Simulation summary

G₀W₀@r²SCAN predicts that rock-salt calcium telluride has a G0W0 onset of fast impact ionisation for electrons of 7.2 eV, a G0W0 onset of fast hole-initiated impact ionisation of 10.0 eV, an electron lifetime τ(Ec + 15 eV) from G_0W_0 of 0.47 fs and a theoretical G0W0 band gap used for the impact ionization rates of 3.19 eV. Experimentally, it has an optical gap of 4.1 eV.
G₀W₀@r²SCAN gives LiNbO3-type ZnTiO3 (R3c) a G0W0 onset of fast impact ionisation for electrons of 7.6 eV, an electron lifetime τ(Ec + 15 eV) from G_0W_0 of 0.89 fs and a theoretical G0W0 band gap used for the impact ionization rates of 4.88 eV. In the lab, ZnTiO3 (R-3) shows a band gap of 3.1 eV.